Calculations on InAlO3 in Pmn21 with DD-PBE0 yield a calculated smallest direct gap of 4.961 eV.
Calculations on NaGaSiO4 in I-4 with LDA (remark: without LO-TO splitting) yield a top optical phonon of 920 cm⁻¹.
With PBEsol, we obtain for K2Na2SeTe in P4mm a static permittivity of 9.3.
Calculations on Cd4MgS4Te in I-4m2 with PBEsol yield a volume of 25.9 Å³ per atom.
With rVV10, we obtain for BiScO$_{3}$ in R$\bar{3}$ a volume of 14.3 Å³ per atom. Experiment gives BiScO3 (C2) a volume of 13.73 Å³/atom (diffraction).
Calculations on HfSn$_{2}$Se$_{6}$ in R$\bar{3}$ (at p = 2 GPa) with HSE06+D3(BJ) yield a calculated smallest direct gap of 1.042 eV.
With PBEsol, we obtain for AlHf$_{4}$N$_{4}$ in I4/m a density of states within about 0.2 eV of the Fermi level of 0.418 states/eV per atom.
With GW (G0W0 from r2SCAN), we obtain for CaCd$_{2}$Ga$_{2}$N$_{4}$ in Cm a calculated smallest direct gap of 0.926 eV.
Calculations on In$_{5}$As$_{4}$Sb in I$\bar{4}$ with PBEsol yield a bulk modulus of 53 GPa.
Calculations on CdMg$_{4}$S$_{2}$Se$_{3}$ in Imm2 with PBEsol yield an energy of formation of -1.16 eV per atom.
With r2SCAN, we obtain for GaBNSb in P3m1 (+3.6% biaxial strain in the (0001) plane, other dimensions held) a density of states within about 0.2 eV of the Fermi level of 0.131 states/eV per atom, a Drude plasma energy (mean over directions) of 2.649 eV, a Drude plasma energy (in the basal plane) of 2.987 eV, a Drude plasma energy (along c) of 1.792 eV, a resistivity times mean free path, ρλ (mean over directions) of 40.77 10⁻¹⁶ Ω m² and a resistivity times mean free path, ρλ (in the basal plane) of 32.40 10⁻¹⁶ Ω m².
Calculations on SrMgRh$_{2}$N$_{2}$ in P4/mmm with SG4 yield an energy of formation of -0.23 eV per atom.